Calculated properties

Compound & Space group & Functional & E$_{form}$ [eV atom⁻¹] & observed \\
\hline
W$_{2}$AlB$_{2}$ & P4/mbm & r2SCAN+rVV10 & -0.35 & - \\
CuNiO2 & Cmmm & r2SCAN+U & -0.92 & - \\
WO2 & P-6m2 & r2SCAN+rVV10 & -2.07 & WO2 (P21/c): formation enthalpy -563 kJ/mol (298 K) \\
Al$_{2}$SiO$_{5}$ & I4$_{1}$/amd & r2SCAN & -3.19 & Al2SiO5 (sillimanite, Pnma): formation enthalpy -2587.8 kJ/mol (298 K) \\
(Se6)(Te3Se3) & R3 & r2SCAN+rVV10 & 0.02 & - \\
ZrNbMoO$_{6}$(AsO$_{4}$) & P4$_{2}$ & r2SCAN+rVV10 & -2.42 & - \\
Mg$_{3}$BN & P$\bar{3}$m1 & PBEsol & -0.32 & - \\
Y$_{2}$Hg$_{9}$Ge$_{4}$F$_{24}$ & P$\bar{1}$ & r2SCAN+D4 & -2.42 & - \\
Ba$_{11}$SnSiAs$_{8}$ & Iba2 & r2SCAN+rVV10 & -1.16 & - \\
CsZnIn2P3 & Ama2 & r2SCAN & -0.46 & - \\
Cs4TeI2 & Cmmm & r2SCAN & -1.48 & - \\
Cu7O8 & Immm & r2SCAN & -0.66 & - \\
SnSe (stannous selenide) & R$\bar{3}$m & rev-vdW-DF2 & -0.40 & SnSe (Pnma): formation enthalpy -89.96 kJ/mol \\
LaBiTe & P4/nmm & r2SCAN+rVV10 & -1.43 & - \\
LiSc2VB4N2 & R-3m & r2SCAN & -0.88 & - \\
ScWB$_{4}$ & Pbam & HSE06 & -0.62 & - \\
CdIn & I4$_{1}$md & PBEsol & 0.05 & - \\
Zr$_{2}$CTe & R$\bar{3}$m & PBEsol & -0.94 & - \\
K$_{2}$HgCd$_{3}$Te$_{5}$ & P$\bar{1}$ & r2SCAN & -0.70 & - \\
Sn$_{2}$SbSe & R$\bar{3}$m & r2SCAN+rVV10 & -0.16 & - \\
CH$_{2}$ClF (Freon 31) & P2$_{1}$ & rev-vdW-DF2 & -0.64 & - \\
AcTaO$_{4}$ & Pbca & r2SCAN & -3.39 & - \\
TiReTcTe & P4/nmm & r2SCAN & -0.02 & - \\
ScC (scandium monocarbide) & P$\bar{6}$2m & r2SCAN & -0.59 & - \\
orthorhombic perovskite ScVO$_{3}$ & - & HSE06 & -3.21 & - \\
ZnIn$_{22}$SnO$_{32}$ & P$\bar{4}$2m & r2SCAN+rVV10 & -1.71 & - \\
IrPTe & R3 & HSE06 & -0.70 & - \\
NaBa$_{4}$Ga$_{2}$B$_{8}$O$_{18}$Br$_{3}$ & P4$_{2}$nm & r2SCAN & -2.69 & - \\
BaCu$_{10}$O$_{6}$ & P4$_{2}$2$_{1}$2 & r2SCAN+U & -0.83 & - \\
Ir$_{4}$Ga$_{5}$P & Pna2$_{1}$ & PBEsol & -0.46 & - \\
Au$_{2}$Hg & Immm & r2SCAN+rVV10 & 0.05 & - \\
Sc2HfN3 & P-3m1 & r2SCAN & -2.15 & - \\